Computed values

Mg₂SnGeN₄ [Pc, no. 7], +2% axial strain in the [001] direction by GLLB-SC → computed band gap 3.4 eV
ZrTa₄C₅ (zirconium tantalum carbide) [R3̄m, no. 166], -2% equibiaxial strain in (0001) by SevenNet-l3i5 (machine-learned potential) → volume per atom 11 A^3/atom
tetragonal PbTiO₃ by LDA → volume per atom 12 A^3/atom; vs measured: volume 12.66 Å³/atom (90 K, diffraction)
TiPS₃ [R3̄, no. 148], -2% equibiaxial strain in (0001) by LDA → electronic DOS in a window of about ±0.2 eV centered on the Fermi energy 0.573 states/eV per atom, maximum site-projected spin moment 0.000 μ_B
CuAg₃O₂ (copper silver oxide) [R3̄m, no. 166] by r²SCAN+D3(BJ)-ATM → formation enthalpy -0.2 eV atom⁻¹
HgI [F-43m] by rSCAN (remark: doubtful: it includes the strain energy of another functional's geometry) → relative energy vs. the I4/mmm polymorph 358.5 meV/atom
NaAsNCl [R3m, no. 160] by PBEsol → reciprocal of the direction-averaged inverse hole effective mass 0.669 mₑ
In2Ga3AlN6 [Cm], +1.5% biaxial strain in the (100) plane by GFN1-xTB (tight binding) → volume per atom 14 A^3/atom
ZnSiO₃ [C2/m, no. 12], -2.25% axial strain in the [010] direction by AM05 (remark: doubtful) → reciprocal of the direction-averaged inverse hole effective mass 1.222 mₑ
Ga3As2Sb [I-4m2], on the lattice of Al3As2Sb by r2SCAN → computed band gap 0.4 eV
TaMoPt₄Si₆ (tantalum molybdenum platinum silicide) [Pm, no. 6], +1.6% axial strain in the [001] direction by PBE → electronic DOS in a window of about ±0.4 eV centered on the Fermi energy 0.242 states/eV per atom, E(ε) − E(0) 2.877 meV/atom, uniaxial stress (+ tensile, − compressive) 3.705 GPa
ordered Sn₁.₅Si₁.₅N₄ [P6̄, no. 174] by PBEsol (remark: doubtful) → reciprocal of the direction-averaged inverse hole effective mass 1.478 mₑ
Pb₅CdTe₆ (lead cadmium telluride) [C2/m, no. 12], +2% axial strain in the [100] direction by PET-MAD-S 1.6 (machine-learned potential) → E(ε) − E(0) 1.587 meV/atom, uniaxial stress (+ tensile, − compressive) 0.758 GPa
Pt4SiGe3 [Pm], +1% biaxial strain in the (100) plane by PBEsol → electronic DOS in a window of about ±0.2 eV centered on the Fermi energy 0.258 states/eV per atom, E(ε) − E(0) 2.141 meV/atom, mean in-plane normal stress in the tension-positive convention 2.218 GPa
InAsO₄ [Cmmm, no. 65] by PBEsol0 → computed lowest direct bandgap 2.585 eV
IrPdSi₂ (iridium palladium silicide) [Pmm2, no. 25] by PBEsol → polycrystalline transverse sound velocity 2.815 km s⁻¹, elastic Debye temperature θ_D 392.9 K
PdAu₄Cu₃Sn₄ intermetallic [C2/m, no. 12], -3.6% axial strain in the [001] direction by r²SCAN+SOC → electronic DOS in a window of about ±0.4 eV centered on the Fermi energy 0.319 states/eV per atom
ordered Sc₀.₂₅Al₀.₇₅N [Pm3̄m, no. 221], at 12 gigapascals by r2SCAN → volume per atom 9 A^3/atom
2H-CuGaO2 [P63/mmc], +1.6% biaxial strain in the (0001) plane by LDA (remark: without LO-TO splitting) → highest-frequency Γ mode without LO–TO splitting 782 cm^-1; vs measured: unstrained CuGaO2 (rhombohedral delafossite, R-3m): highest zone-centre phonon 729 cm⁻¹ (Raman spectroscopy)
CaBi₂SnO₆ (calcium bismuth tin oxide) [R3̄, no. 148], +1.5% equibiaxial strain in (0001), other strain components zero by SCAN (remark: doubtful) → electron effective mass m* 0.58 mₑ
HfSnO4 [Cmmm] by PBE0@PBE → computed band gap 4.9 eV
SnO2 [I-42d] by PBE+D3 → formation enthalpy -1.2 eV atom⁻¹; vs measured: SnO2 (rutile, P42/mnm): formation enthalpy -138.8 kcal/mol
GaAlNP [Pmm2, no. 25], +1% equibiaxial strain in (001) by SevenNet-l3i5 (machine-learned potential) → E(ε) − E(0) 0.856 meV/atom, mean in-plane normal stress in the tension-positive convention 0.896 GPa
NiAl intermetallic [P2₁3, no. 198] by PBE → a-axis lattice constant 4.626 angstrom, mass density 5.747 g cm⁻³, average nearest-neighbor distance ⟨d_NN⟩ 2.415 angstrom, d_min(Ni–any atom) 2.415 angstrom; vs measured: NiAl (Pm-3m): density 5.86 g/cm³
PbTi₂SnO₆ (lead titanium tin oxide) [P4/mmm, no. 123], at 1.5 gigapascals by PBE+U → reciprocal of the direction-averaged inverse hole effective mass 0.398 mₑ
SnPb₂Si₃Ge₆ [P31m, no. 157], -2.4% equibiaxial strain in (0001) by r2SCAN → perpendicular strain ε_⊥ along the (0001) normal 0.836 %
cubic perovskite SrCoO₃, -2.4% equibiaxial strain in (001) by LDA → electronic DOS in a window of about ±0.2 eV centered on the Fermi energy 0.672 states/eV per atom, degree of spin polarisation around E_F -74.32 %, maximum site-projected spin moment 1.785 μ_B; vs measured: SrCoO3 (cubic perovskite, Pm-3m): ordered moment 2.5 μB (single crystal, for Co, high-pressure synthesis)
La₂TiFeO₆ (lanthanum titanium iron oxide) [P4/mmm, no. 123], at 5 gigapascals by MACE-MPA-0 (machine-learned potential) → volume per atom 12 A^3/atom
In5P4As [R3m], -3% biaxial strain in the (0001) plane by PBE (remark: doubtful: the gap is so narrow that the bands may be crossed or inverted) → computed band gap 0.1 eV
SnGe₂Te₃ [I4/mmm, no. 139], at 3 gigapascals by PBEsol → a-axis lattice constant 4.201 angstrom, lattice constant c 17.75 angstrom, mass density 6.856 g cm⁻³, average nearest-neighbor distance ⟨d_NN⟩ 2.897 angstrom, minimum first-shell coordination distance d_min of Te 2.860 angstrom, longest Te bond length in the first coordination shell 3.042 angstrom
Ba2LaTaO6 [C2/m], -2% biaxial strain in the (001) plane by PBE → computed lowest direct bandgap 3.822 eV
CdCl₂ (cadmium chloride) [R3̄m, no. 166], -1% axial strain in the [112̄0] direction by PBE+D3(BJ) → total (electronic + ionic) dielectric constant 7